Computed values

| Compound | Space group | System | Theory | Remark | Result | measured |
|---|---|---|---|---|---|---|
| SbOBr | No. 129 | - | HSE06+BSE | - | reflectivity at 589 nm 23.24 %; n(589 nm) 2.862 | - |
| Ag$_2$CdSiTe$_4$ | No. 40 | - | r²SCAN | - | density of states within about 0.4 eV of the Fermi energy 0.361 states/eV per atom; energy difference ΔE with respect to the I$\bar{4}$2m ordered configuration 104.5 meV per atom | - |
| Cu2AuIn | P4/mmm | - | PBEsol | - | density of states within about 0.2 eV of the Fermi energy 0.285 states/eV per atom; Fermi velocity averaged over the Fermi surface 11.25 10⁵ m/s; Hill-averaged shear modulus G$_H$ 37.34 GPa; VRH-averaged elastic modulus E 102.7 GPa; single-crystal elastic constant C11 182.1 GPa; single-crystal elastic constant C12 111.3 GPa | - |
| Ti$_5$WCu$_4$ | No. 123 | - | MACE-MPA-0 (machine-learned potential) | - | atomic volume 14.9 Å^3/atom | - |
| C$_4$Cl$_4$S$_3$ | No. 2 | - | rVV10 | - | atomic volume 20.3 Å^3/atom | volume = 21.18 Å³/atom (180 K, diffraction) |
| K4Li2AlGaP4 | I222 | at 2 GPa | PBEsol | doubtful | directionally averaged hole effective mass (harmonic mean) 0.947 mₑ | - |
| La$_4$Zn$_3$ | No. 148 | - | HSE06 | - | atomic volume 28.1 Å^3/atom | - |
| Ni$_2$CdZn$_2$Se$_5$ | No. 119 | - | PBEsol | - | ΔE$_f$ -0.40 eV per atom | - |
| Al4BP5 | R3m | - | r²SCAN | - | directionally averaged hole effective mass (harmonic mean) 0.352 mₑ | - |
| Pt7Al | Fm-3m | +3% uniaxial strain along [111] | MACE-MPA-0 (machine-learned potential) | - | strain energy per atom 10.03 meV per atom; applied uniaxial stress (σ > 0 for tension) 6.865 GPa | - |
| ZrIrCuAl | No. 216 | - | LDA | - | density of states within about 0.4 eV of the Fermi energy 0.606 states/eV per atom | - |
| ZnSbAs | No. 156 | biaxial ε$_∥$ = -1.5%, (0001) plane | optPBE-vdW | - | atomic volume 22.6 Å^3/atom | - |
| HfTiC | R3m | - | SevenNet-l3i5 (machine-learned potential) | - | ΔE$_f$ -0.71 eV per atom | - |
| AgAu$_2$Pb | No. 36 | biaxial ε$_∥$ = -1.5%, (100) plane | r²SCAN | - | calculated band gap 0.00 eV | - |
| Ti$_4$Mo$_3$ | No. 12 | - | r2SCAN-L | - | density of states within about 0.2 eV of the Fermi energy 1.312 states/eV per atom | - |
| Ca$_2$PtO$_4$ | No. 65 | under an applied pressure of 3 GPa | HSE06 | - | largest Pt–ligand distance in the first coordination shell 2.045 Å; volume change -2.652 % | - |
| Y5Mo2O12 | C2/m | +3% uniaxial strain along [100], other dimensions held | HSE06 | - | calculated band gap 1.34 eV | - |
| GaSe$_2$ | No. 1 | - | HSE06 | - | unit-cell edge length a 3.898 Å; b-axis lattice constant 6.394 Å; c-axis lattice parameter 7.287 Å; mass density 4.663 g/cm3; avg. NN distance r$_{NN}$ 2.367 Å; shortest Se–neighbor distance in the first coordination shell 2.324 Å | - |
| W$_5$Se$_6$Te$_4$ | No. 164 | fixed Pt$_5$Se$_6$Te$_4$ cell | r²SCAN | - | density of states within about 0.4 eV of the Fermi energy 0.880 states/eV per atom | - |
| K$_2$LiRhF$_6$ | No. 225 | - | HSE06 | - | atomic volume 13.2 Å^3/atom | - |
| Lu$_3$ScGe$_4$ | No. 8 | - | MACE-MPA-0 (machine-learned potential) | - | atomic volume 21.1 Å^3/atom | - |
| NaAlW2O8 | P-3m1 | - | HSE06 | - | mass density 5.286 g/cm3; avg. NN distance r$_{NN}$ 1.843 Å; unit-cell edge length a 5.571 Å; c-axis lattice parameter 6.378 Å; avg. NN distance at the Na site (20 neighbors) 3.121 Å | - |
| C$_{19}$Cr$_2$Fe$_3$O$_{19}$Sb$_2$ | No. 2 | -1% uniaxial deformation along [010] | Hartree-Fock | - | calculated direct band gap 7.782 eV | - |
| CrIn | P4/nmm | - | HSE06 | not the ground state; doubtful | atomic volume 17.2 Å^3/atom | - |